Calculated properties

MACE-MPA-0 (machine-learned potential) gives AlCu in No. 187 (uniaxial strain ε = -1% along [1-100]) a V/N of 13.4 A^3/atom. In experiments on unstrained AlCu (C2/m), the volume is 14.03 Å³/atom (diffraction).
Stillinger-Weber (force field) gives wurtzite HgTe in P63mc a V/N of 33.7 A^3/atom. In experiments on HgTe (F-43m), the volume is 33.85 Å³/atom (diffraction).
DFT-PBEsol predicts that alpha-zirconium in No. 194 has a V/N of 22.4 A^3/atom. Measurements on Zr (P63/mmc) find a volume of 23.28 Å³/atom (diffraction).
DFT-PBEsol predicts that TiNbO4 in Pmn21 (+1.2% biaxial strain in the (100) plane) has a V/N of 11.2 A^3/atom.